Computed values

Calculations on 1T-LiTiSe2 with r²SCAN+rVV10 yield a volume of 18.5 Å³/atom. Calculations on Pb2SeS (R-3m, no. 166) with r²SCANh yield a volume of 28.0 Å³/atom. Calculations on Cu2SiTe3 (Cc) with r²SCANh yield a volume of 25.9 Å³/atom. With r2SCAN, we obtain for tin ditelluride (SnTe2) (P-3m1, no. 164) a volume of 34.4 Å³/atom. When AsPO5 (P212121) is measured, the volume is 11.14 Å³/atom (diffraction). With HSE06, we obtain for AsPO5 (P2_12_12_1, no. 19) a volume of 11.3 Å³/atom. Calculations on La3SbO (Pm-3m) with r²SCAN+rVV10 yield a volume of 25.1 Å³/atom. Calculations on Ba8Sb10O27 (R-3, no. 148) with r2SCAN yield a volume of 15.4 Å³/atom. Calculations on TaTe3 (tantalum telluride) (Cmcm, no. 63) with r²SCAN+rVV10 yield a volume of 26.9 Å³/atom. Calculations on ZrTaO4 (zirconium tantalum oxide) (P2_1/c, no. 14) with r²SCAN+rVV10 yield a volume of 12.3 Å³/atom. Calculations on Ti3Al2O (titanium aluminum oxide) (P4_132, no. 213) with r2SCAN yield a volume of 13.6 Å³/atom. With r2SCAN, we obtain for the Sr-Pd-Zn compound SrPd3Zn2 (P6/mmm, no. 191) a volume of 18.3 Å³/atom. With r2SCAN, we obtain for lithium titanium silicate (Li2TiSiO5) (P4/nmm, no. 129) a volume of 10.1 Å³/atom. Measurements on RbBr (Fm-3m) find a volume of 40.65 Å³/atom (diffraction). Calculations on rock salt rubidium bromide (Fm-3m, no. 225) with r2SCAN yield a volume of 41.5 Å³/atom. Calculations on Sc3AsTe (P21/m) with r²SCAN+rVV10 yield a volume of 22.5 Å³/atom. Experimentally, Ba3Yb2O5Te (P4/mmm) has a volume of 20.34 Å³/atom (180 K, diffraction). With r2SCAN, we obtain for Ba3Yb2O5Te (P4/mmm) a volume of 20.5 Å³/atom. Calculations on Ba2MgO3 (barium magnesium oxide) (C2/c, no. 15) with r2SCAN yield a volume of 17.7 Å³/atom. With r2SCAN, we obtain for the Hf-Ir-Cu compound HfIrCu (Cmcm, no. 63) a volume of 16.1 Å³/atom. With r²SCAN+rVV10, we obtain for Rb2HgSnS4 (rubidium mercury tin sulfide) (C2, no. 5) a volume of 28.9 Å³/atom. With r²SCAN+U, we obtain for CaLaCrTiO6 (Pc, no. 7) a volume of 11.5 Å³/atom. Calculations on La2Fe2Si2N (C2/m, no. 12) with r2SCAN yield a volume of 18.2 Å³/atom. Calculations on Bi2FeO6 (bismuth iron oxide) (P2_1/m, no. 11) with r2SCAN yield a volume of 13.9 Å³/atom. Measurements on Be(OH)2 (P212121) find a volume of 7.38 Å³/atom (diffraction). With r2SCAN, we obtain for beryllium hydroxide (Be(OH)2) (P2_12_12_1, no. 19) a volume of 7.3 Å³/atom. With r²SCAN+U, we obtain for NpTi2O6 (neptunium titanium oxide) (C2/m, no. 12) a volume of 12.4 Å³/atom. With r²SCAN+rVV10, we obtain for Ba5SbI4 (I4/m, no. 87) a volume of 42.3 Å³/atom. With r²SCAN+rVV10, we obtain for Pm4HgS2 (promethium mercury sulfide) (R-3m, no. 166) a volume of 27.1 Å³/atom. With r2SCAN, we obtain for Mn2Cr3O12 (manganese chromium oxide) (P2_1/c, no. 14) a volume of 13.7 Å³/atom. With HSEsol, we obtain for Zn2Si2AsP3 (C2, no. 5) a volume of 19.2 Å³/atom. Experiment gives Y2B3C2 (Cmmm) a volume of 12.16 Å³/atom (diffraction). Calculations on Y2B3C2 (Cmmm, no. 65) with r2SCAN yield a volume of 12.1 Å³/atom. With HSEsol, we obtain for chalcopyrite lithium aluminum telluride a volume of 29.2 Å³/atom. With HSEsol, we obtain for Cd3ZnTe4 (P-43m) a volume of 32.4 Å³/atom. With HSE06, we obtain for Al3BN4 (Cm, no. 8) a volume of 9.2 Å³/atom. With r2SCAN, we obtain for Ho4S3 (holmium sulfide) (R-3m, no. 166) a volume of 22.5 Å³/atom.